DFT results

According to HSE06@PBE, an isolated sheet of SnSe2 has an electron affinity of 5.0 eV.

According to r²SCAN+rVV10, an isolated sheet of InSe has an energy of formation of -0.6 eV per atom.

According to PBE, Ge2N2O [Cmc2_1] has a mean electron mass of 0.32 electron masses.

At the HSE06 level, a sheet of WSeTe (two layers, parallel, Te over W) (remark: doubtful) shows an electron affinity of 4.5 eV.

At the MACE-MPA-0 (machine-learned potential) level, Mg2CdAs2 [P-4m2] shows a bulk modulus of 53 GPa.

At the PBE level, Bi2AlRuO6 [R3] (2:2 superlattice) shows a density of 8.739 g/cm³, a mean distance to the nearest neighbour of 2.053 Å, a lattice constant a of 5.554 Å, a lattice constant c of 27.40 Å, a mean distance from Ru to its 6 nearest neighbours of 2.066 Å and a mean distance from Al to its 6 nearest neighbours of 1.963 Å.

At the PBE level, an isolated sheet of WSSe (bilayer, 180° twist, S on top of Se) (remark: doubtful) shows an ionization potential of 4.3 eV.

According to PBE, SnSiGe [Pmna] (2 + 2 superlattice) has a volume of 26 Å³ per atom.

Measurements on SiS2 (Ibam) find a volume of 24.96 Å³/atom (diffraction). According to r²SCAN+D3(BJ), orthorhombic SiS2 [Ibam] has a volume of 24 Å³ per atom.

At the LDA level, Sr2TiSnO6 [P4/mmm] (remark: doubtful) shows a hole mass (harmonic mean over directions) of 1.044 m_e.

At the PBE level, TiPtSiGe [Pm] (1:1 superlattice) shows a calculated band gap of 0.0 eV.

According to PBE, RuIr [P4/mmm] (3:3 superlattice) has a density of states within about 0.4 eV of the Fermi level of 1.006 states/eV per atom, a Drude plasma energy (mean over directions) of 8.660 eV, a Drude plasma energy (in the basal plane) of 9.041 eV, a Drude plasma energy (along c) of 7.841 eV, a resistivity times mean free path, ρλ (mean over directions) of 4.459 10⁻¹⁶ Ω m² and a resistivity times mean free path, ρλ (in the basal plane) of 4.088 10⁻¹⁶ Ω m².

According to PET-OMat-S+D3(BJ) (machine-learned potential), an isolated sheet of VPO3 (bilayer, 180° twist, O on top of O) has a binding energy of the two layers of 0.261 J/m².

At the HSE06@PBE level, an isolated sheet of GaS (parallel-stacked bilayer, S on top of Ga) shows an ionization potential of 6.4 eV.

According to PBE, ordered Nb2Al0.5Ga0.5C [P-6m2] (1:1 superlattice) has a density of states within about 0.4 eV of the Fermi level of 0.401 states/eV per atom.

Experimentally, AlSb (F-43m) has a = 6.13 Å (zincblende, 293 K) and a density of 4.26 g/cm³ (300 K). At the PBE level, zinc blende AlSb shows a lattice constant a of 6.232 Å, a density of 4.082 g/cm³, a mean distance to the nearest neighbour of 2.698 Å and a mean distance from Sb to its 4 nearest neighbours of 2.698 Å.

At the PBE+D3(BJ) level, an isolated sheet of HfSeTe (bilayer, 180° twist, Te on top of Te) shows a density of states within about 0.2 eV of the Fermi level of 0.224 states/eV per atom and a binding energy of the two layers of 0.417 J/m².

According to RPBE, BaAs2 [P6/mmm] has a density of states within about 0.4 eV of the Fermi level of 0.457 states/eV per atom.

According to SevenNet-l3i5 (machine-learned potential), TaWMo2As2P2 [Pm] (1:1 superlattice) has an elastic Debye temperature of 345.0 K.

According to PBEsol, ordered Cs0.5Rb0.5AuTe [Pmm2] (1:1 superlattice) (remark: doubtful) has a hole mass (harmonic mean over directions) of 0.341 m_e.

According to PET-OMat-S (machine-learned potential), MnFeCo [I4mm] has a volume of 11 Å³ per atom.

At the PET-OMAD-S (machine-learned potential) level, BaAl2Ga2 [I4/mmm] (1 + 1 superlattice) shows an energy of formation of -0.3 eV per atom.

According to HSE06+D3(BJ), an isolated sheet of BiSbSe3 (bilayer, 180° twist, Se on top of Se) has a calculated smallest direct gap of 1.067 eV.

At the MACE-MPA-0 (machine-learned potential) level, HfTiCN [P-6m2] (4:4 superlattice) shows a volume of 11 Å³ per atom.

At the PBE level, ordered PdSi0.5Ge0.5 [Pmc2_1] (1:1 superlattice) shows a density of states within about 0.4 eV of the Fermi level of 0.278 states/eV per atom.

At the PBE level, YTaO4 [P2_1] shows a hole mass (harmonic mean over directions) of 1.882 m_e.

At the PET-OMat-S (machine-learned potential) level, In2Al4As4BiP [P3m1] (1:1 superlattice) shows a bulk modulus of 56 GPa.

At the PET-OMat-S (machine-learned potential) level, ordered GaSb0.25P0.25As0.5 [Pc] (2:2 superlattice) shows a volume of 24 Å³ per atom.

At the PBEsol level, TiZrGe [Cmcm] shows a calculated band gap of 0.0 eV.

At the PBEsol level, ordered Sc0.5Al0.25Ga0.25N [Cm] (1:1 superlattice) shows a mean distance from Al to its 6 nearest neighbours of 2.104 Å and a mean distance from Ga to its 6 nearest neighbours of 2.168 Å.

At the PBE level, Sr2ZrSnO6 [P4/mmm] shows an energy of formation of -2.7 eV per atom.

At the r²SCAN level, Hf2PtAl [Pmmm] shows an energy of formation of -0.7 eV per atom.